Computed values

MACE-MPA-0 (machine-learned potential) predicts that KSeO2F (P21/m) (+1.6% axial strain along [100] at fixed cross-section) (remark: without LO-TO splitting) has a highest optical phonon frequency at Γ of 841 cm^-1.

GGA-PBEsol predicts that CuAgHgSiTe4 (I-4) has a cell volume per atom of 28.9 Å³ per atom.

GGA-PBEsol predicts that HfPb2GeO8 (Cmmm) has a bulk modulus B0 of 173 GPa.

r²SCAN gives Ga6PAs5 (C222) a softest optical mode frequency at q = 0 (negative if unstable) of 79.50 cm^-1, an average lattice thermal conductivity at 300 K of 32.96 W/(m K) and a mean phonon thermal conductivity κph at 300 K, excluding phonon-isotope scattering of 33.54 W/(m K).

BEEF-vdW predicts that Fe3GaSi2 (P6/mmm) has a calculated bandgap of 0.00 eV.

HSE06+D3 predicts that NO2 (Im-3) (at 4 GPa) has a cell volume per atom of 10.8 Å³ per atom. Experimentally, NO2 (Im-3) at ambient pressure has a volume of 12.94 Å³/atom (100 K, diffraction).

r²SCAN gives TaRu5Si4 (P4/mmm) (under biaxial strain of -0.75% in the (110) plane) an εzz (z normal to the (110) plane) of 0.786 %.

r²SCAN gives ZrPd2Sn (Fm-3m) a lattice parameter a of 6.593 Å, a crystallographic density Dx of 9.801 g/cm3 and an avg. NN distance rNN of 2.855 Å. As measured, ZrPd2Sn (Fm-3m) has a = 6.561 Å (cubic MnCu2Al-type full Heusler, 300 K, powder XRD).